First-principles data

Q: What does MACE-MPA-0 (machine-learned potential) give for Co3Ta [I4/mmm]?
A: The volume per atom is 12 Å³/atom.
When Co3Ta (Pm-3m) is measured, the volume is 12.36 Å³/atom (diffraction).